First-principles data

[r²SCAN] Ru₂VTa (space group P4/mmm, tetragonal), (110)-oriented surface, film thickness 10.3 Å: calculated energy gap = 0.00 eV
[HSE06@PBE] In3TeSeS, sheet: calculated energy gap = 2.00 eV
[HSE06] SnNaN (space group P6₃mc, hexagonal), (112̄0)-oriented surface, film thickness 8.3 Å: calculated energy gap = 1.18 eV
[PBEsol] Ni2GeSi (space group Pmc21), (010) surface, 16.8 Å film: calculated energy gap = 0.00 eV
[HSE06] Pt₃HfSe₄Te₄ (space group P3m1, trigonal), two-dimensional (2D) nanosheet, 2-layer stack: calculated energy gap = 0.43 eV
[PBE+D3(BJ)] carbon (space group Fd3̄m, cubic): calculated energy gap = 4.31 eV [observed: band gap 5.45 eV (diamond)]
[HSE06@PBE] PbCdSSe (space group P63mc), (10-10) surface, 10.7 Å film: calculated energy gap = 2.13 eV
[mBJ] Ga₄Al₃ScS₁₂ (space group R3, rhombohedral): calculated energy gap = 2.21 eV
[WC] Zr₂S₂SeTe (space group Pm, monoclinic), two-dimensional (2D) nanosheet, 2-layer stack: calculated energy gap = 0.00 eV
[optB88-vdW] InHg₂ (space group I4/mmm, tetragonal), (100)-oriented surface, film thickness 9.2 Å: calculated energy gap = 0.00 eV
[HSE06+D3(BJ)] Ga₃As₂Sb (space group Imm2, orthorhombic), (010)-oriented surface, film thickness 18.8 Å: calculated energy gap = 1.05 eV
[PBE] vacancy-ordered double perovskite Cs2TeCl6 (space group Fm-3m), (111) surface, 18.1 Å film: calculated energy gap = 2.69 eV [observed: bulk Cs2TeCl6 (Fm-3m): optical gap 3.15 eV (powder, 300 K, UV-vis absorption)]
[HSE06@PBE] orthorhombic tantalum(V) nitride, (001)-oriented surface, film thickness 5.1 Å: calculated energy gap = 1.82 eV
[HSE06] Al2NP (space group P3m1), (11-20) surface, 8.7 Å film: calculated energy gap = 1.96 eV
[r²SCAN] zinc telluride, (110)-oriented surface, film thickness 4.4 Å: calculated energy gap = 2.72 eV [observed: bulk ZnTe (zincblende, F-43m): band gap 2.28 eV (300 K)]
[PW91] AlSc₂N₃ (space group Cmc2₁, orthorhombic): calculated energy gap = 0.78 eV